monoclinic InGaAl₂O₆ (space group #8) | MACE-MPA-0 (machine-learned potential) (remark: doubtful: it relaxed to a cell whose proportions differ from the given one's by over 8%) | Hill shear modulus 53.99 GPa | isotropic Young's modulus in the Voigt–Reuss–Hill (VRH) scheme 144.4 GPa | maximum zone-centre phonon frequency ω_max of the modelled cell 777.4 cm-1 | alloy formation enthalpy from the C2/m parent compounds GaAlO₃ and InAlO₃ 47.73 meV per atom
Sc4Zr3O12 (space group R-3) | rigid-ion Morse (force field) | Hill shear modulus 111.0 GPa | isotropic Young's modulus in the Voigt–Reuss–Hill (VRH) scheme 286.7 GPa | elastic stiffness coefficient c11 387.5 GPa | elastic stiffness coefficient c12 170.4 GPa | elastic stiffness coefficient c13 172.2 GPa | elastic stiffness coefficient c33 284.3 GPa
monoclinic SnGe₂Si₂₁ (space group #8) | PET-OMat-S (machine-learned potential) | Hill shear modulus 55.36 GPa | isotropic Young's modulus in the Voigt–Reuss–Hill (VRH) scheme 134.6 GPa | maximum zone-centre phonon frequency ω_max of the modelled cell 487.7 cm-1 | alloy formation enthalpy from the Cm parent compounds SnSi₇ and GeSi₇ -1.973 meV per atom
orthorhombic ZrScAgHg₅ (space group #38) | MACE-MPA-0 (machine-learned potential) | Hill shear modulus 22.07 GPa | isotropic Young's modulus in the Voigt–Reuss–Hill (VRH) scheme 59.93 GPa | maximum zone-centre phonon frequency ω_max of the modelled cell 156.9 cm-1 | alloy formation enthalpy from the P6̄m2 parent compounds ZrScHg₆ and ZrScAg₆ -13.84 meV per atom | Voigt-Reuss-Hill Poisson ratio ν_VRH 0.358 | speed of sound (longitudinal, polycrystalline) 2.883 km s⁻¹
Sn2SiGe (space group Imm2) | PBE (remark: doubtful) | Hill shear modulus 31.72 GPa | isotropic Young's modulus in the Voigt–Reuss–Hill (VRH) scheme 77.95 GPa | Voigt-Reuss-Hill Poisson ratio ν_VRH 0.229 | theoretical Vickers hardness (Hv, empirical model) 4.789 GPa | speed of sound (longitudinal, polycrystalline) 4.332 km s⁻¹ | isotropic aggregate VS 2.569 km s⁻¹
orthorhombic FeCoNi (space group #44) | MEAM (force field) | Hill shear modulus 75.88 GPa | isotropic Young's modulus in the Voigt–Reuss–Hill (VRH) scheme 202.1 GPa; vs measured: FeCoNi (alloy, Fm-3m): shear modulus = 65 GPa (isotropic average from single-crystal sound velocities); FeCoNi (Fm-3m): Young's modulus = 162 GPa (polycrystal)
rhombohedral InGa₂AlO₆ (space group #146) | MACE-MPA-0 (machine-learned potential) | Hill shear modulus 82.63 GPa | isotropic Young's modulus in the Voigt–Reuss–Hill (VRH) scheme 215.9 GPa | elastic stiffness coefficient c11 332.0 GPa | elastic stiffness coefficient c12 152.4 GPa | elastic stiffness coefficient c13 108.4 GPa | elastic stiffness coefficient c33 285.4 GPa
tetragonal In₂AlGaSb₄ (space group #121) | PBEsol | Hill shear modulus 24.11 GPa | isotropic Young's modulus in the Voigt–Reuss–Hill (VRH) scheme 61.61 GPa | maximum zone-centre phonon frequency ω_max of the modelled cell 290.4 cm-1 | alloy formation enthalpy from the P4̄m2 parent compounds InAlSb₂ and InGaSb₂ 1.562 meV per atom | Voigt-Reuss-Hill Poisson ratio ν_VRH 0.278 | theoretical Vickers hardness (Hv, empirical model) 3.640 GPa
cubic Na₄HF₃ (space group #221) | r²SCAN+D3(BJ) | Hill shear modulus 32.98 GPa | isotropic Young's modulus in the Voigt–Reuss–Hill (VRH) scheme 80.49 GPa | alloy formation enthalpy from the Fm3̄m parent compounds NaF and NaH 3.732 meV per atom | Voigt-Reuss-Hill Poisson ratio ν_VRH 0.220 | speed of sound (longitudinal, polycrystalline) 6.016 km s⁻¹ | isotropic aggregate VS 3.603 km s⁻¹
ScGa3O6 (space group R3) | MACE-MPA-0 (machine-learned potential) | Hill shear modulus 74.68 GPa | isotropic Young's modulus in the Voigt–Reuss–Hill (VRH) scheme 197.0 GPa | maximum zone-centre phonon frequency ω_max of the modelled cell 636.6 cm-1 | alloy formation enthalpy from the R3̄c parent compounds Sc₂O₃ and Ga₂O₃ 25.08 meV per atom | Voigt-Reuss-Hill Poisson ratio ν_VRH 0.319 | speed of sound (longitudinal, polycrystalline) 7.113 km s⁻¹
monoclinic SiAsPO₇ (space group #4) | MACE-MPA-0 (machine-learned potential) | Hill shear modulus 82.61 GPa | isotropic Young's modulus in the Voigt–Reuss–Hill (VRH) scheme 205.8 GPa | maximum zone-centre phonon frequency ω_max of the modelled cell 1136 cm-1 | alloy formation enthalpy from the P21/c parent compounds SiP₂O₇ and SiAs₂O₇ 3.433 meV per atom | Voigt-Reuss-Hill Poisson ratio ν_VRH 0.246 | speed of sound (longitudinal, polycrystalline) 7.955 km s⁻¹
MgB2TiO6 (space group R-3) | PBEsol | Hill shear modulus 89.29 GPa | isotropic Young's modulus in the Voigt–Reuss–Hill (VRH) scheme 224.2 GPa | elastic stiffness coefficient c11 350.5 GPa | elastic stiffness coefficient c12 103.0 GPa
monoclinic Ni₂Al₅ (space group #12) | PET-OMat-S (machine-learned potential) | Hill shear modulus 41.62 GPa | isotropic Young's modulus in the Voigt–Reuss–Hill (VRH) scheme 110.7 GPa | Voigt-Reuss-Hill Poisson ratio ν_VRH 0.330 | speed of sound (longitudinal, polycrystalline) 6.185 km s⁻¹ | isotropic aggregate VS 3.119 km s⁻¹ | Debye temperature (elastic) 432.1 K
rhombohedral Y₄Hf₃SnO₁₄ (space group #166) | MACE-MPA-0 (machine-learned potential) | Hill shear modulus 98.24 GPa | isotropic Young's modulus in the Voigt–Reuss–Hill (VRH) scheme 249.5 GPa | elastic stiffness coefficient c11 309.4 GPa | elastic stiffness coefficient c12 114.2 GPa | elastic stiffness coefficient c13 119.2 GPa | elastic stiffness coefficient c33 302.2 GPa
MnNi4 (space group I4/mmm) | MEAM (force field) | Hill shear modulus 77.77 GPa | isotropic Young's modulus in the Voigt–Reuss–Hill (VRH) scheme 203.2 GPa | elastic stiffness coefficient c11 304.8 GPa | elastic stiffness coefficient c12 78.97 GPa | elastic stiffness coefficient c13 142.4 GPa | elastic stiffness coefficient c33 238.8 GPa; vs measured: MnNi4 (alloy, Fm-3m): Young's modulus = 191 GPa (nanoindentation)
trigonal Ge₃C (space group #156) | PET-OMat-S (machine-learned potential) | Hill shear modulus 43.07 GPa | isotropic Young's modulus in the Voigt–Reuss–Hill (VRH) scheme 109.9 GPa | elastic stiffness coefficient c11 124.0 GPa | elastic stiffness coefficient c12 50.30 GPa | elastic stiffness coefficient c13 54.80 GPa | elastic stiffness coefficient c33 178.3 GPa